Calculated properties

compound  space group  case  theory  remark  result  measured
wurtzite InSb  -  -  r2SCAN  -  shear modulus (Hill average) 21.96 GPa; Young's modulus (Hill average) 56.31 GPa; elastic constant C11 75.40 GPa; elastic constant C12 31.20 GPa; elastic constant C13 21.54 GPa; elastic constant C33 88.00 GPa  InSb (zincblende, F-43m): shear modulus 24.2 GPa (isotropic polycrystal average), Young's modulus 61.9 GPa (isotropic polycrystal average)
PbMgSn2S4  Cmmm  -  r2SCAN  -  shear modulus (Hill average) 31.71 GPa; Young's modulus (Hill average) 81.35 GPa; Poisson's ratio (Hill average) 0.283; longitudinal speed of sound in a polycrystal 4.433 km/s; transverse speed of sound in a polycrystal 2.440 km/s; elastic Debye temperature 283.6 K  -
Hg3Zn5S7Se  P3m1  -  PET-MAD-S 1.6 (machine-learned potential)  -  shear modulus (Hill average) 23.13 GPa; Young's modulus (Hill average) 61.99 GPa; elastic constant C11 92.25 GPa; elastic constant C12 48.81 GPa; elastic constant C13 44.02 GPa; elastic constant C33 126.0 GPa  -
CoAs2O6  P-31m  -  optPBE-vdW  -  shear modulus (Hill average) 70.60 GPa; Young's modulus (Hill average) 183.0 GPa; elastic constant C11 324.5 GPa; elastic constant C12 151.7 GPa; elastic constant C13 70.00 GPa; elastic constant C33 192.5 GPa  -
HfTiN2O  I4mm  -  PBEsol  -  shear modulus (Hill average) 42.67 GPa; Young's modulus (Hill average) 118.0 GPa; elastic constant C11 206.3 GPa; elastic constant C12 155.8 GPa; elastic constant C13 129.5 GPa  -
CoPdNi3  Imm2  -  EAM (force field)  -  shear modulus (Hill average) 59.54 GPa; Young's modulus (Hill average) 158.9 GPa; Poisson's ratio (Hill average) 0.335; longitudinal speed of sound in a polycrystal 5.008 km/s; transverse speed of sound in a polycrystal 2.496 km/s; elastic Debye temperature 365.6 K  -
MgCd7S5Se3  P3m1  -  SevenNet-0 (machine-learned potential)  -  shear modulus (Hill average) 14.12 GPa; Young's modulus (Hill average) 38.58 GPa; elastic constant C11 66.70 GPa; elastic constant C12 41.12 GPa; elastic constant C13 34.20 GPa; elastic constant C33 81.04 GPa  -
Rb2Cd2PAs  P3m1  -  PET-MAD-S 1.6 (machine-learned potential)  -  shear modulus (Hill average) 12.03 GPa; Young's modulus (Hill average) 31.42 GPa; elastic constant C11 69.06 GPa; elastic constant C12 22.41 GPa; elastic constant C13 6.89 GPa; elastic constant C33 43.80 GPa  -
La3RhS2  I4/mmm  -  HSE06  -  shear modulus (Hill average) 34.68 GPa; Young's modulus (Hill average) 89.94 GPa; elastic constant C11 99.73 GPa; elastic constant C12 60.11 GPa; elastic constant C13 47.92 GPa; elastic constant C33 159.6 GPa  -
Cd3ZnSTe3  R3m  -  PET-OMat-S (machine-learned potential)  -  shear modulus (Hill average) 15.54 GPa; Young's modulus (Hill average) 41.21 GPa; elastic constant C11 63.72 GPa; elastic constant C12 28.47 GPa; elastic constant C13 24.74 GPa; elastic constant C33 72.58 GPa  -
alpha-CO  -  -  r2SCAN+D3(BJ)  -  shear modulus (Hill average) 1.52 GPa; Young's modulus (Hill average) 4.05 GPa; elastic constant C11 4.61 GPa; elastic constant C12 3.67 GPa; elastic constant C44 3.15 GPa  C11 2.41 GPa (α, 61 K, ultrasonic), C12 1.44 GPa (α, 61 K, ultrasonic)
MgCdSe2  P-4m2  -  PBEsol+D3(BJ)  -  shear modulus (Hill average) 13.66 GPa; Young's modulus (Hill average) 37.75 GPa; elastic constant C11 77.10 GPa; elastic constant C12 36.28 GPa; elastic constant C13 47.88 GPa  -
LaZnPS  R-3m  -  PET-MAD-S 1.6 (machine-learned potential)  -  shear modulus (Hill average) 17.54 GPa; Young's modulus (Hill average) 47.16 GPa; elastic constant C11 90.67 GPa; elastic constant C12 45.91 GPa; elastic constant C13 46.95 GPa; elastic constant C33 44.96 GPa  -
TaPd  P4/mmm  -  SevenNet-l3i5 (machine-learned potential)  -  shear modulus (Hill average) 45.21 GPa; Young's modulus (Hill average) 126.4 GPa; elastic constant C11 248.4 GPa; elastic constant C12 170.4 GPa; elastic constant C13 185.4 GPa; elastic constant C33 283.6 GPa  -
BaMnFeP2O8  R3  -  CHGNet 0.3.0 (machine-learned potential)  not the ground state  shear modulus (Hill average) 20.21 GPa; Young's modulus (Hill average) 52.69 GPa; elastic constant C11 102.6 GPa; elastic constant C12 56.30 GPa; elastic constant C13 27.07 GPa; elastic constant C33 40.24 GPa  -
SrCa3Ir2Ag2N2  Pmna  -  PET-MAD-S 1.6 (machine-learned potential)  -  shear modulus (Hill average) 36.36 GPa; Young's modulus (Hill average) 93.90 GPa; highest zone-centre vibration of the computed cell 800.1 cm⁻¹; energy relative to the Fmmm order -2.179 meV/atom; Poisson's ratio (Hill average) 0.291; longitudinal speed of sound in a polycrystal 4.268 km/s  -
Ta2WMoN4  P3m1  -  PET-OMAD-S (machine-learned potential)  -  shear modulus (Hill average) 222.8 GPa; Young's modulus (Hill average) 548.1 GPa; elastic constant C11 595.1 GPa; elastic constant C12 196.9 GPa; elastic constant C13 186.4 GPa; elastic constant C33 720.0 GPa  -
La2Nb2C3  C2/m  -  PET-OMat-S (machine-learned potential)  -  shear modulus (Hill average) 60.93 GPa; Young's modulus (Hill average) 154.4 GPa; Poisson's ratio (Hill average) 0.268; longitudinal speed of sound in a polycrystal 5.370 km/s; transverse speed of sound in a polycrystal 3.026 km/s; elastic Debye temperature 383.7 K  -
MoAg7  I4/mmm  -  PBEsol  not the ground state  shear modulus (Hill average) 35.56 GPa; Young's modulus (Hill average) 96.99 GPa; highest zone-centre vibration of the computed cell 191.5 cm⁻¹; Poisson's ratio (Hill average) 0.364; longitudinal speed of sound in a polycrystal 3.979 km/s; transverse speed of sound in a polycrystal 1.841 km/s  -
MgCr5Te8  F-43m  -  MACE-MPA-0 (machine-learned potential)  -  shear modulus (Hill average) 18.19 GPa; Young's modulus (Hill average) 48.78 GPa; elastic constant C11 69.50 GPa; elastic constant C12 41.92 GPa; elastic constant C44 21.89 GPa; Poisson's ratio (Hill average) 0.341  -
Nb4WCr3N4  Amm2  -  MACE-MPA-0 (machine-learned potential)  -  shear modulus (Hill average) 122.5 GPa; Young's modulus (Hill average) 322.8 GPa; Poisson's ratio (Hill average) 0.318; longitudinal speed of sound in a polycrystal 7.074 km/s; transverse speed of sound in a polycrystal 3.655 km/s; elastic Debye temperature 538.4 K  -
SrAu2BiF8  P-1  -  SevenNet-l3i5 (machine-learned potential)  -  shear modulus (Hill average) 10.04 GPa; Young's modulus (Hill average) 27.35 GPa; Poisson's ratio (Hill average) 0.363; longitudinal speed of sound in a polycrystal 2.626 km/s; transverse speed of sound in a polycrystal 1.218 km/s; elastic Debye temperature 158.1 K  -
HfSe2  Pnma  -  rev-vdW-DF2  -  shear modulus (Hill average) 31.38 GPa; Young's modulus (Hill average) 84.59 GPa; Poisson's ratio (Hill average) 0.348; longitudinal speed of sound in a polycrystal 3.845 km/s; transverse speed of sound in a polycrystal 1.858 km/s; elastic Debye temperature 227.2 K  -
Cd2SeTe  R3m  -  PET-OMat-S (machine-learned potential)  -  shear modulus (Hill average) 14.18 GPa; Young's modulus (Hill average) 37.89 GPa; elastic constant C11 61.04 GPa; elastic constant C12 28.42 GPa; elastic constant C13 25.52 GPa; elastic constant C33 65.99 GPa  -
åkermanite (Ca2MgSi2O7)  -  -  PBEsol  -  shear modulus (Hill average) 35.09 GPa; Young's modulus (Hill average) 93.47 GPa; elastic constant C11 146.2 GPa; elastic constant C12 89.31 GPa; elastic constant C13 52.71 GPa  C11 175 GPa (295 K, piezoelectric resonance), C13 66 GPa (295 K, piezoelectric resonance)
Li2CdSiSe3Te  Cm  -  MACE-MPA-0 (machine-learned potential)  -  shear modulus (Hill average) 12.91 GPa; Young's modulus (Hill average) 33.61 GPa; Poisson's ratio (Hill average) 0.302; longitudinal speed of sound in a polycrystal 3.328 km/s; transverse speed of sound in a polycrystal 1.773 km/s; elastic Debye temperature 198.5 K  -
Ba2AgSbO6  I4/m  -  SevenNet-0+D3(BJ) (machine-learned potential)  -  shear modulus (Hill average) 34.72 GPa; Young's modulus (Hill average) 93.11 GPa; elastic constant C11 168.7 GPa; elastic constant C12 72.47 GPa; elastic constant C13 71.60 GPa; elastic constant C33 120.7 GPa  -
Cs2ScI5  P4/mmm  -  r2SCAN  -  shear modulus (Hill average) 4.25 GPa; Young's modulus (Hill average) 11.04 GPa; elastic constant C11 17.68 GPa; elastic constant C12 1.46 GPa; elastic constant C13 4.13 GPa  -
CuIn2SbSe2  I-4m2  on the lattice of CuIn2AsSe2  PBEsol  -  shear modulus (Hill average) 17.20 GPa; Young's modulus (Hill average) 47.98 GPa; elastic constant C11 111.7 GPa; elastic constant C12 51.91 GPa; elastic constant C13 68.01 GPa; elastic constant C33 86.84 GPa  -
CsLaS2  P63/mmc  -  r2SCAN  -  shear modulus (Hill average) 21.17 GPa; Young's modulus (Hill average) 53.78 GPa; elastic constant C11 71.17 GPa; elastic constant C12 26.42 GPa; elastic constant C13 22.36 GPa  -
Ca5Ag4Al  P4/mmm  -  r2SCAN  -  shear modulus (Hill average) 19.97 GPa; Young's modulus (Hill average) 51.45 GPa; elastic constant C11 58.23 GPa; elastic constant C12 31.41 GPa; elastic constant C13 31.49 GPa; elastic constant C33 59.58 GPa  -
CuTlTe2  P-4m2  -  BEEF-vdW  -  shear modulus (Hill average) 13.07 GPa; Young's modulus (Hill average) 34.61 GPa; elastic constant C11 53.47 GPa; elastic constant C12 17.66 GPa; elastic constant C13 27.50 GPa; elastic constant C33 43.33 GPa  -